Q: What does SevenNet-0+D3(BJ) (machine-learned potential) give for Sr8SiGe3O16 (P1)?
A: The E$_{form}$ is -2.8 eV atom⁻¹.

Task: estimate the PET-MAD-S 1.6 (machine-learned potential) result for a neutral copper vacancy defect (VCu) (site 2 of 3) in CaCu$_{12}$ (C2/m) (26-atom supercell, Ca-rich conditions).
Answer: defect formation enthalpy ΔH$_{f}$ 0.9 eV

Q: What does LDA give for TiCrIrZn (F-43m)?
A: The theoretical band gap is 0.0 eV.

Q: What does HSE06 give for the VNi (1 0 1) surface (P4/nmm) (10.3-Å-thick slab) (remark: doubtful: it includes the strain energy of another functional's geometry)?
A: The E$_{surf}$ is 3.2 J/m².

Task: estimate the HSE06 result for InGa$_{4}$As$_{5}$ (Cm).
Answer: theoretical minimum direct band gap 0.977 eV
Experimentally, Ga0.8In0.2As (alloy, F-43m) has a band gap of 1.13 eV (film, 300 K, direct, epitaxial single crystal on (100) GaAs, n = 1e17 to 1e18 cm-3, electroreflectance).

Q: What does HSE06 give for the LaYPd$_{2}$In$_{4}$ (0 1 0) surface (Amm2) (11.4-Å-thick slab)?
A: The work function Φ is 3.8 eV.

Task: estimate the HSE06 result for the Ba$_{2}$Ag (10-10) surface (P-3m1) (16.4-Å-thick slab).
Answer: theoretical band gap 0.0 eV

Q: What does MACE-MPA-0 (machine-learned potential) give for SrCa$_{3}$Mg$_{4}$ (P4/mmm)?
A: The C$_{44}$ is 23.28 GPa and the ν$_{H}$ is 0.242.

Q: What does PBEsol give for the (11-20) surface of Ti2InS (R3m) (8.4 Å film)?
A: The average nearest-neighbour interatomic distance is 2.428 Å, the film thickness (nucleus to nucleus) is 7.481 Å and the min. internuclear distance is 2.276 Å.

Q: What does LDA give for selenium-site arsenic (AsSe) in MgHg$_{3}$Se$_{2}$Te$_{2}$ (Cmm2) (site fraction 1/8) (remark: doubtful: it includes the strain energy of another functional's geometry)?
A: The substitution energy E$_{sub}$ is 1.3 eV.

Task: estimate the HSE06+D3(BJ) result for a sheet of NdBr3 (Cmcm) (1 layer).
Answer: theoretical band gap 2.8 eV

Task: estimate the HSE06 result for the MgCuAs (11-20) surface (P3m1) (4.1-Å-thick slab).
Answer: VBM depth below vacuum 5.1 eV

Q: What does PBEsol give for NaMoF$_{6}$ (Fm-3m)?
A: The atomic volume is 18 Å³ per atom.
As measured, it has a volume of 17.19 Å³/atom (diffraction).

Task: estimate the r2SCAN+rVV10 result for antimony-site rhenium (ReSb) (5-fold site) in orthorhombic antimony sulfide (site fraction 1/16) (remark: doubtful).
Answer: max. atomic spin moment m$_{s}$ 1.124 μB

Q: What does HSE06 give for hafnium-site antimony (SbHf) (next to 6 S) in a sheet of Hf$_{2}$TiS$_{5}$Se (with 25% antimony) (remark: doubtful: the k-mesh, or the interpolation on it, may be too coarse)?
A: The theoretical max. energy gap near E$_{F}$ is 0.453 eV, the total spin magnetic moment of the cell is 0.000 μB and the max. atomic spin moment m$_{s}$ is 0.000 μB.

Task: estimate the TM result for ScRhSi$_{3}$ (Cmmm).
Answer: near-Fermi-level density of states (DOS, window half-width ≈ 0.4 eV) 0.448 states/eV per atom

Q: What does LDA give for the (100) surface of SrAuGa2Sn (Imm2) (8.7 Å film) (remark: doubtful)?
A: The near-Fermi-level density of states (DOS, window half-width ≈ 0.2 eV) is 0.529 states/eV per atom.

Task: estimate the BLYP result for a neutral palladium vacancy defect (VPd) in ScPdNi$_{2}$ (P4/mmm) (supercell size: 32 atoms).
Answer: near-Fermi-level density of states (DOS, window half-width ≈ 0.4 eV) 0.958 states/eV per atom, electron spin polarization in an energy window around E$_{F}$ -12.32 % and max. atomic spin moment m$_{s}$ 0.137 μB

Q: What does rVV10 give for trigonal Li₂PdI₆ (P3̄1m)?
A: The C$_{13}$ is 8.10 GPa, the C$_{33}$ is 23.18 GPa, the C$_{44}$ is 0.44 GPa and the ν$_{H}$ is 0.385.

Task: estimate the optB88-vdW result for the Nb$_{3}$SiN (1 1 0) surface (Cmcm) (12.5-Å-thick slab).
Answer: near-Fermi-level density of states (DOS, window half-width ≈ 0.2 eV) 0.644 states/eV per atom

Task: estimate the PBEsol result for a neutral titanium vacancy defect (VTi) (site 2 of 2) in ZrTi$_{3}$O$_{8}$ (P-4m2) (supercell size: 48 atoms).
Answer: total spin magnetic moment of the cell 3.962 μB and max. atomic spin moment m$_{s}$ 0.646 μB

Task: estimate the r²SCAN result for the LuPd$_{2}$Si (1 0 0) surface (Pnma) (3.6-Å-thick slab).
Answer: average nearest-neighbour interatomic distance 2.489 Å, film thickness (nucleus to nucleus) 2.059 Å and min. internuclear distance 2.383 Å

Q: What does HSE06+D3(BJ) give for Ru$_{2}$Cl$_{5}$Br (Amm2)?
A: The near-Fermi-level density of states (DOS, window half-width ≈ 0.4 eV) is 0.474 states/eV per atom.

Task: estimate the HSE06 result for the V$_{5}$MoMn$_{4}$ (1 0 1) surface (P4/mmm) (5.6-Å-thick slab).
Answer: theoretical band gap 0.0 eV